Calculated properties

Compound & Symmetry & Functional & Result & expt. \\
\hline
CoB & Pnma & DFT (PBEsol) & cell parameter a 5.082 Å; length of lattice vector b 3.051 Å; unit-cell edge length c 3.885 Å & a = 5.247, b = 3.045, c = 3.954 Å (Guinier powder XRD, on the paper's own axes) \\
alpha′-NaV₂O₅ & - & DFT (PBEsol) & cell parameter a 3.576 Å; length of lattice vector b 11.233 Å; unit-cell edge length c 4.857 Å & a = 3.611, b = 11.303, c = 4.753 Å (diffraction, on the paper's own axes) \\
BiVO₂(SeO₃)₂ & #14 & r²SCAN0 & cell parameter a 6.797 Å; length of lattice vector b 7.091 Å; unit-cell edge length c 27.178 Å; interaxial angle β 90.15 ° & - \\
Fe2P-type Pt2Ge & P-62m & vdW-DF3-opt2 & cell parameter a 6.800 Å; unit-cell edge length c 3.496 Å & a = 6.683, c = 3.527 Å (Fe2P type) \\
InBr3 & C2/m & HSE06 hybrid DFT & cell parameter a 6.854 Å; length of lattice vector b 11.868 Å; unit-cell edge length c 7.479 Å; interaxial angle β 105.41 ° & a = 6.646, b = 11.641, c = 6.633 Å (diffraction, on the paper's own axes) \\
beta-SrCN₂ & #166 & DFT (PBEsol) & cell parameter a 3.942 Å; unit-cell edge length c 15.033 Å & a = 3.973, c = 15.028 Å (293 K, diffraction) \\
PbCl2-type SnCl₂ & - & rev-vdW-DF2 & cell parameter a 7.743 Å; length of lattice vector b 4.380 Å; unit-cell edge length c 9.236 Å & a = 7.793, b = 4.43, c = 9.207 Å (diffraction, on the paper's own axes) \\
BiTeCl & #186 & DFT (PBEsol) & cell parameter a 4.231 Å; unit-cell edge length c 12.683 Å & a = 4.245, c = 12.399 Å (hexagonal layered low-pressure phase, single crystal, single-crystal XRD) \\